DFT results

When monoclinic ZnC<sub>4</sub>N<sub>2</sub>H<sub>14</sub>Cl<sub>4</sub> [P2<sub>1</sub>/c, monoclinic] is calculated with r2SCAN+D4, the V/N is 10.0 Å^3/atom.

We ran r2SCAN+rVV10 on rhombohedral BiMgO<sub>3</sub> [R3, rhombohedral] and found that its magnetic moment per atom is 0.00 Bohr magnetons per atom.

We ran RPBE on a (021)-oriented surface of orthorhombic LaBi<sub>2</sub> [Cmcm, orthorhombic] and found that its E<sub>ads</sub>(N) from RPBE is 0.30 eV.

We ran DFT-r2SCAN on rhombohedral Ir<sub>2</sub>Pd<sub>3</sub> [R-3m, rhombohedral] and found that its formation energy is 0.03 eV per atom.

We ran DFT-r2SCAN on cubic MnN (manganese mononitride) [F-43m, cubic] and found that its highest magnetic moment on any atom is 2.85 μB, its saturation magnetic polarisation J<sub>s</sub> is 0.00 T, its unsigned degree of spin polarisation at E<sub>F</sub> is 0.00 % and its ferromagnetic stabilization energy relative to the lowest competing magnetic order is -152 meV per magnetic atom. As measured, MnN (θ, tetragonally distorted rocksalt, I4/mmm) has an ordered moment of 3.3 μB (for Mn, 298 K, neutron powder diffraction).

We ran r2SCAN+rVV10 on a neutral Hg monovacancy (V<sub>Hg</sub>) in orthorhombic Hg<sub>2</sub>BeTe<sub>3</sub> [Cmc2<sub>1</sub>, orthorhombic] and found that its ΔM<sub>tot</sub> per vacancy is 0.00 μB.

When ZnMoO4 [P-1] is calculated with r2SCAN+U, the calculated lowest direct bandgap is 4.01 eV and the calculated electronic band gap E<sub>g</sub> with SOC included is 3.94 eV. In experiments on it, the optical gap is 3.96 eV (roughly, as the cut-off of a 2 mm thickness, at an unstated temperature, by optical transmission, on a single crystal).

When trigonal Pb<sub>2</sub>Bi<sub>2</sub>Se<sub>5</sub> [P-3m1, trigonal] is calculated with vdW-DF-cx, the magnetic moment per atom is 0.00 Bohr magnetons per atom.

When YScO2(O2) [Cm] is calculated with derived from HSE06, and from the study of self-trapping (r2SCAN, with the carrier's self-interaction removed), with any spin-orbit correction, the calculated band gap (including any spin-orbit correction) minus the self-trapped hole level depth is 3.62 eV.

We ran the study of doping limits (r2SCAN, against HSE06's band edges) on β-indium sulphide and found that its p-type Fermi level limit above E<sub>v</sub> is 1.02 eV, its n-type doping limit below the CBM is -0.48 eV and its min(n-type doping limit below CBM, p-type doping limit above VBM) is -0.48 eV.

When rhombohedral BaZr(BO<sub>3</sub>)<sub>2</sub> (barium zirconium borate) [R-3c, rhombohedral] is calculated with DFT-r2SCAN, the rigidity modulus is 36 GPa and the Young's modulus of elasticity is 96 GPa.

We ran DFT-r2SCAN on monoclinic La<sub>2</sub>BiN [P2<sub>1</sub>/m, monoclinic] (spin-unpolarized) and found that its density is 7.46 g cm⁻³ and its cohesion energy is 5.23 eV per atom.